{"formula": "ordered W₀.₅Mo₀.₅S₂", "sg": "Cm", "case": "sheet, 2-layer slab", "xc": "optB88-vdW", "remark": "doubtful", "ionization potential (IP) [eV]": 5.59}
{"formula": "α-arsenic", "lab value": "a = 3.77, c = 10.56 Å (A7)", "xc": "DFT-PBEsol", "lattice parameter a [angstrom]": 3.789, "cell parameter along the c axis [angstrom]": 10.08}
{"formula": "fluorite SrF2", "sg": "Fm-3m", "case": "(110) surface, 12.0 Å film", "xc": "DFT (LDA)", "mean nearest-neighbour (NN) spacing [angstrom]": 2.408, "separation of the film's two opposite outermost atomic planes [angstrom]": 10.01, "separation of the closest pair of atoms [angstrom]": 2.361}
{"formula": "sphalerite-type cadmium selenide", "case": "neutral O interstitial defect (Oᵢ), supercell size: 32 atoms, chemical potential limit: Cd-rich", "xc": "MACE-MPA-0+D3(BJ) (machine-learned potential)", "E_form [eV]": -0.02}
{"formula": "CoSi (cobalt monosilicide)", "case": "(110) film, thickness ≈ 10 Å, Pd substituted for the outermost Co", "xc": "DFT (LDA)", "density of states within about 0.2 eV of the Fermi energy [states/eV per atom]": 0.646}
{"formula": "α-strontium disilicide", "lab value": "SrSi2 (I41/amd): formation enthalpy -120.9 kJ/mol (298 K, Knudsen effusion mass spectrometry and weight loss)", "xc": "SevenNet-0 (machine-learned potential)", "ΔE_f [eV/atom]": -0.38}
{"formula": "CGe₃Pb₂SiSn", "sg": "Amm2", "case": "(010) surface, 12.4 Å slab", "xc": "DFT-PBE", "density of states within about 0.2 eV of the Fermi energy [states/eV per atom]": 0.370}
{"formula": "Al₅InN₆", "sg": "R3", "case": "neutral N-site vacancy (V_N) (site 4 of 4), supercell of 24 atoms", "xc": "DFT-PBEsol", "M_tot per cell [μ_B]": 0.914, "largest atomic spin magnetic moment [μ_B]": 0.056}
{"formula": "Al₄GaN₆Y", "sg": "C2", "xc": "DFT-PBE", "ΔE_f [eV/atom]": -0.94}
{"formula": "CoFe₂Mn₂", "sg": "Cm", "xc": "DFT-PBEsol", "ΔE_f [eV/atom]": 0.02}
{"formula": "Ga2Al2C3", "sg": "R-3m", "case": "(11-20) surface, 5.0 Å film", "xc": "PBE+D3(BJ)", "theoretical lowest direct bandgap [eV]": 0.506}
{"formula": "Al₂B₂N₃P", "sg": "Cm", "case": "(010) surface, 6.7 Å slab", "xc": "PET-MAD-S 1.6 (machine-learned potential)", "surface energy per unit area [J m-2]": 1.14}